HgTe (Pnma) | HSE06 | calculated electronic band gap 0.87 eV; vs measured: HgTe (F-43m): band gap 0 eV (a semimetal, at an unstated temperature)
GaAs3O6 (P31c, No. 159), nitrogen substituting for oxygen (N_O) | the study of a defect (r2SCAN+rVV10, along one configuration coordinate) (remark: relaxed again to an a axis 7% shorter than its try's) | room-temperature spectral width of the acceptor emission 0.57 eV | Huang-Rhys factor of the defect 10.6
Ni6Ge2Si (P-62m, No. 189) | r2SCAN | rigidity modulus 55 GPa | Young's modulus E 150 GPa
NbW2S5Cl (R3m, No. 160) | HSE06+D3 | calculated min. direct gap 1.57 eV | calculated E_gap with SO coupling 0.91 eV | theoretical density 7.03 g/cm^3 | energy above the lowest-energy combination of other phases 32 meV atom⁻¹
Ag2GeSeS2 (Cmc21) | HSE06 | calculated electronic band gap 1.47 eV
CsBiO3 (P6_3/mmc, No. 194) | r2SCAN | theoretical density 5.91 g/cm^3 | energy above the lowest-energy combination of other phases 110 meV atom⁻¹ | cohesive energy of the solid 3.43 eV/atom
Pd3Cu21Ag2Au10 (P4/mmm, No. 123) | r2SCAN | bulk elastic modulus 158 GPa
Hf2ZnSb3 (P-4m2) | r2SCAN | total magnetic moment per atom 0.00 μB/atom
Pr3Pt3Sb4 (I-43d, No. 220) | r2SCAN | theoretical density 9.97 g/cm^3 | energy above the lowest-energy combination of other phases 39 meV atom⁻¹ | density of states at the Fermi level 0.70 per eV per atom
spinel Lu2CdSe4, neutral selenium vacancy (V_Se) | r2SCAN+rVV10 | net moment change per monovacancy (ΔM_vac) 0.00 μB
S4O11 (P1) | r2SCAN | enthalpy of formation -1.07 eV/atom
Ca2PtSi3 (P6/mmm, No. 191) | r2SCAN | theoretical density 4.83 g/cm^3 | energy above the lowest-energy combination of other phases -35 meV atom⁻¹ | cohesive energy of the solid 4.82 eV/atom | density of states at the Fermi level 0.25 per eV per atom